Computed values

Calculations on a tungsten substitutional on aluminum (6-fold site) in δ-Pd₂Al₃ (3.7% W substitution) with DFT-HSE06 yield a near-Fermi-level density of states (DOS, window half-width ≈ 0.4 eV) of 0.234 states/eV per atom.
With vdW-DF, we obtain for a neutral vacancy on the zinc sublattice (9-fold site) in monoclinic Pt2 Y3 Zn9 (No. 12) (vs. pure elements, 28 atoms/cell) (remark: doubtful: it includes the strain energy of another functional's geometry) an energy of formation of 0.8 eV.
Calculations on orthorhombic Ca1 O8 Sr1 Y4 (No. 38) with mBJ yield an electron effective mass m* of 0.87 m₀.
With DFT-PBEsol, we obtain for the (001) surface of Au5In2 (C2/c) (3.8 Å film) an average nearest-neighbor distance ⟨dNN⟩ of 2.675 Å, a vertical distance between the film's topmost and bottommost nuclei of 4.135 Å and a minimum distance between any two atoms of 2.630 Å.
Calculations on a neutral Rh vacancy in LaMnRhGe2 (I-4m2) (30-atom cell, from the pure elements) with DFT-PBEsol yield an energy of formation of 2.1 eV.
Calculations on a neutral oxygen self-interstitial in cubic K4 Nb1 O12 Ta3 (No. 229) (vs. pure elements, 40 atoms/cell) with DFT (LDA) (remark: doubtful: it includes the strain energy of another functional's geometry) yield an energy of formation of 1.2 eV.
With DFT-r2SCAN, we obtain for trigonal Mg2 S1 Te1 (No. 156) a polycrystalline shear modulus in the Voigt-Reuss-Hill approximation of 16.61 GPa, a VRH Young's modulus of 44.47 GPa, a C11 of 69.94 GPa, a C12 of 36.17 GPa, a C13 of 31.25 GPa and a C33 of 75.01 GPa.
With DFT-PBEsol, we obtain for monoclinic Co2 Ni5 Pt2 (No. 12) a longitudinal acoustic velocity (polycrystalline average) of 5.500 km/s, a vt (polycrystal) of 2.926 km/s and a Debye characteristic temperature from elastic data of 430.4 K.
Experiment gives B1 H1 O4 Zn2 (P21) a band gap of 5.33 eV (powder, 295 K, diffuse reflectance). Calculations on monoclinic B1 H1 O4 Zn2 (No. 4) with MGGAC yield a calculated widest gap in the density of states around EF of 3.717 eV and a calculated energy of the lowest unoccupied state relative to the highest occupied state of 3.717 eV.
With DFT-PBEsol, we obtain for a monoclinic Mn2 Ti1 V6(100) slab (No. 12) (8.8 Å thick layer) a calculated E_gap of 0.0 eV.
Calculations on a neutral Au vacancy (site 1 of 3) in Sr2Au4Ge3As (P-4m2) (30-atom cell) with DFT-r2SCAN yield a near-Fermi-level density of states (DOS, window half-width ≈ 0.4 eV) of 0.378 states/eV per atom.
Calculations on rhombohedral Mn2 Pd4 Sb1 Sn1 (No. 166) with PBEsol+DMFT yield a max. long-lived d moment (PM state) of 3.966 μB and a largest instantaneous d-electron local moment of 4.042 μB.
With SevenNet-l3i5 (machine-learned potential), we obtain for a neutral vacancy on the scandium sublattice (next to 2 As, 1 Ge and 3 Te) in monoclinic As1 Ge1 Sc4 Te2 (No. 10) (vs. pure elements, 32 atoms/cell) an energy of formation of 2.9 eV.
With rev-vdW-DF2, we obtain for mitrofanovite Pt3Te4 (R-3m) a near-Fermi-level density of states (DOS, window half-width ≈ 0.4 eV) of 0.334 states/eV per atom.
Calculations on a tetragonal Br1 Cs1 O4(001) slab (No. 141) (11.1 Å thick layer) with HSE12s yield an electron affinity of 2.6 eV.
With DFT-r2SCAN, we obtain for a niobium substitutional on tantalum (site 3 of 5) in trigonal C1 N6 Ta5 W2 (No. 156) (20% Nb substitution) a near-Fermi-level density of states (DOS, window half-width ≈ 0.4 eV) of 0.285 states/eV per atom.
With DFT-PBEsol, we obtain for a neutral vacancy on the arsenic sublattice in monoclinic As1 Ba1 O5 Sc1 (No. 15) (32-site supercell) a calculated widest gap in the density of states around EF of 2.997 eV and a calculated energy of the lowest unoccupied state relative to the highest occupied state of 0.024 eV.
With DFT-PBEsol, we obtain for a rhombohedral Ag2 Co1 Cu1(112̄0) slab (No. 160) (4.1 Å thick layer) a near-Fermi-level density of states (DOS, window half-width ≈ 0.2 eV) of 0.630 states/eV per atom, a spin polarization near EF of -48.85 % and a maximum local spin moment of 1.883 μB.
Calculations on neutral antisite nickel on the chromium sublattice in weberite-type Na₂NiCrF₇ (vs. pure elements, 44 atoms/cell) with DFT-PBEsol (remark: not the ground state) yield an energy of formation of 3.8 eV.
Calculations on an oxygen substitutional on fluorine in a sheet of copper(III) fluoride (CuF₃) (1-in-24 replacement) with DFT-PBEsol (remark: doubtful) yield an electron affinity of 8.7 eV.
With PET-OMat-S (machine-learned potential), we obtain for AlAsS4 (I-4) an atomic volume of 25 Å^3/atom.
Calculations on P substituting for As (next to 3 Hf and 3 Mn) in MnHfAs2 (P-3m1) (1 in 16) with optPBE-vdW yield a near-Fermi-level density of states (DOS, window half-width ≈ 0.4 eV) of 0.448 states/eV per atom, a spin polarization near EF of -16.66 %, a net μ_spin per cell of 29.61 μB and a maximum local spin moment of 3.595 μB.
Calculations on a neutral vacancy on the copper sublattice (5-fold site) in tetragonal Ag1 Cu3 Sb4 Sr2 (No. 115) (30-site supercell) with DFT-PBEsol yield a near-Fermi-level density of states (DOS, window half-width ≈ 0.4 eV) of 0.348 states/eV per atom.
Calculations on Nb9Te16Se2 (Cm) (middle pair) with CHGNet 0.3.0 (machine-learned potential) (remark: doubtful: it relaxed to a cell whose proportions differ from the given one's by over 8%) yield an energy change ΔE on forming the pair from isolated defects of 0.115 eV.
With HSE12s+SOC, we obtain for a sheet of HfSeH2 (R-3m) (2 layers) an electron effective mass m* of 0.64 m₀.
Calculations on an orthorhombic Au1 Ca4 N2 Sn1(110) slab (No. 38) (4.3 Å thick layer) with v2-sregTM yield a near-Fermi-level density of states (DOS, window half-width ≈ 0.2 eV) of 0.478 states/eV per atom.
Calculations on trigonal S8 Ta2 V1 W1 (No. 156) with rVV10 yield a length of lattice vector a of 3.292 Å and a cell parameter along the c axis of 24.60 Å.
Calculations on the (100) surface of YNbAsO (P4/nmm) (3.9 Å film) with DFT-r2SCAN yield an average nearest-neighbor distance ⟨dNN⟩ of 2.423 Å, a vertical distance between the film's topmost and bottommost nuclei of 3.322 Å and a minimum distance between any two atoms of 2.202 Å.
With DFT-HSE06, we obtain for the (10-10) surface of Zn3S2Se (P31m) (17.3 Å film) an electron affinity of 3.4 eV.
Calculations on a (110)-oriented film of Co1 Ru2 Sc3 (slab thickness ca. 9 Å, Miller indices {110} in the underlying cubic lattice, Rh substitution at the outermost Co positions) with DFT-PBEsol yield a near-Fermi-level density of states (DOS, window half-width ≈ 0.2 eV) of 0.924 states/eV per atom.
Calculations on a neutral Ni vacancy in La2YNi (Pnma) (32-atom cell) with DFT-PBEsol yield an average outward displacement of the defect's nearest neighbors of -0.005 Å and a maximum atomic displacement in the host lattice of 0.134 Å.
Calculations on a palladium substitutional on nickel (site 5 of 5) in orthorhombic Co1 Ni5 (No. 38) (1-in-30 replacement) with DFT-PBEsol yield a near-Fermi-level density of states (DOS, window half-width ≈ 0.4 eV) of 1.415 states/eV per atom, a spin polarization near EF of -72.29 %, a net μ_spin per cell of 29.72 μB and a maximum local spin moment of 1.810 μB.